DFT results

Q: What does r²SCAN give for Ba3Sc4Sn4 (#139)?
A: The theoretical band-gap energy is 0.00 eV.

Task: estimate the r²SCAN result for Zr2TlPbN (#156).
Answer: theoretical band-gap energy 0.00 eV

Q: What does r²SCAN give for LaNi2Be2 (#139)?
A: The theoretical band-gap energy is 0.00 eV.

Task: estimate the DD-RSH-CAM with spin-orbit coupling result for Ba11Te3Se6F4 (#166).
Answer: theoretical band-gap energy 2.51 eV

Task: estimate the HSE result for BaAuBi (#194).
Answer: theoretical band-gap energy 0.00 eV

Q: What does DD-r2SCANH give for O-form phosphorus pentoxide?
A: The theoretical band-gap energy is 10.47 eV.
When P2O5 (amorphous) is measured, the optical gap is 8.6 eV (UV absorption edge).

Q: What does GW (G₀W₀@r2SCAN) give for NaYO2 (R-3m)?
A: The theoretical band-gap energy is 6.86 eV.

Q: What does HSE give for TlGeIO6 (#149)?
A: The theoretical band-gap energy is 3.00 eV.

Q: What does r²SCAN give for LiAlTiO4 (Imma)?
A: The theoretical band-gap energy is 3.10 eV.

Task: estimate the HSE result for MgGeBr4 (#166).
Answer: theoretical band-gap energy 3.20 eV

Q: What does HSE give for Ca2H3Br (#164)?
A: The theoretical band-gap energy is 2.54 eV.

Task: estimate the HSE result for BaBiO2Cl (#63).
Answer: theoretical band-gap energy 4.34 eV
Experimentally, it has a band gap of 3.71 eV (powder, UV-vis diffuse reflectance).